Calculated properties

NiSiO3 (C2/c, #15), neutral nickel vacancy (4-fold site), vs. pure elements, 40 atoms/cell; hybrid DFT (HSE06); defect formation energy: 5.80 eV
Ba2InGaO5 (Ima2), Zn substituting for Ga, 1 in 4; DFT (r2SCAN) (remark: doubtful: the moment doesn't fit the electron count, so bands are partly filled on this k-mesh); net spin moment of the cell: 0.778 μB; largest spin moment on one atom: 0.142 μB
LuAu3 (Pmmn, #59); DFT (r2SCAN); elastic Debye temperature: 183.5 K
CrPt4PdP (P4/mmm, #123), neutral palladium vacancy, vs. pure elements, 28 atoms/cell; DFT-PBEsol; defect formation energy: 1.69 eV
ZrNb2Mo2 (Cmcm, #63), (001) surface, 9.3-Å-thick slab; DFT (LDA); density of states within about 0.2 eV of the Fermi level: 1.169 states/eV per atom
LaPd4ZnAl2 (R-3m), neutral Zn-on-Al antisite, 32-atom cell, from the pure elements; mBEEF (remark: doubtful: it includes the strain energy of another functional's geometry); defect formation energy: 0.98 eV
YTi2Pd9 (P4/mmm, #123); DFT-PBEsol; density of states within about 0.4 eV of the Fermi level: 0.343 states/eV per atom
Pt2Al (Pnma, #62), tin at the aluminum position, 1/8 substitution; DFT-PBEsol; substitution energy: 1.65 eV
AgInHfS4 (Imma, #74), germanium at the indium position, 1/4 substitution; hybrid DFT (HSE06); theoretical widest gap near the Fermi level: 0.647 eV; theoretical gap between filled and empty levels: 0.000 eV
PdCu5Zn6 (Cmmm, #65), neutral interstitial carbon, 36 atoms/cell; DFT-PBEsol; density of states within about 0.4 eV of the Fermi level: 0.274 states/eV per atom
ScMnFe4 (F-43m, #216), ruthenium at the iron position, 1/16 substitution; DFT (LDA); density of states within about 0.4 eV of the Fermi level: 1.212 states/eV per atom; spin polarisation near the Fermi level: 15.28 %; net spin moment of the cell: 39.07 μB; largest spin moment on one atom: 3.294 μB
Ti3Mo2, (0001) film, about 9 Å thick ({111} on the underlying cubic axes); DFT (LDA); density of states within about 0.2 eV of the Fermi level: 1.295 states/eV per atom
PdNi5Se8 (I-4m2, #119), neutral antisite selenium on the nickel sublattice (6-fold site), 28 atoms/cell; hybrid DFT (HSE06); density of states within about 0.4 eV of the Fermi level: 0.413 states/eV per atom
BaAg2HfSe4 (I222, #23), (001) surface, 12.7-Å-thick slab; DFT-PBEsol; surface energy: 0.25 J/m²
Cs2HgSnTe4 (I-42m, #121), (100) surface, 13.5-Å-thick slab; SG4; ionization potential: 4.95 eV
Sc2Se (P6_3/mmc, #194), chlorine at the selenium position, 1/8 substitution; MS0; substitution energy: 0.27 eV
Mg3ZnCd2S3Se3 (Cm, #8); PET-OMAD-S (machine-learned potential); volume: 24.4 Å³ per atom
Pt4Si (P4/nmm, #129); DFT (r2SCAN); energy of formation: -0.48 eV per atom
V2MnSn5Si (C2, #5); PET-OMat-S (machine-learned potential) (remark: doubtful: it relaxed to a cell whose proportions differ from the given one's by over 8%); energy of formation: 0.21 eV per atom
minium (Pb3O4), silver at the lead position (6-fold site), 1/12 substitution; DFT-PBEsol; substitution energy: 3.48 eV
orthorhombic Ba2SiO4 (Pnma); DFT (r2SCAN); lattice constant a: 7.519 Å; lattice constant b: 5.804 Å; lattice constant c: 10.25 Å [observed: a = 7.513, b = 5.772, c = 10.225 Å (diffraction, on the paper's own axes)]
VHf4TaC6 (P1), neutral Hf vacancy (site 4 of 4), 36-atom cell; mBEEF; density of states within about 0.4 eV of the Fermi level: 0.246 states/eV per atom
Pd8AgZn2 (C2/m, #12), (100) surface, 13.1-Å-thick slab; PET-OMAD-S (machine-learned potential); surface energy: 1.77 J/m²
PtNi4Cu4 (I4/mmm), (100) surface, 7.6 Å film; DFT (r2SCAN); density of states within about 0.2 eV of the Fermi level: 0.664 states/eV per atom; spin polarisation near the Fermi level: -47.90 %; largest spin moment on one atom: 0.879 μB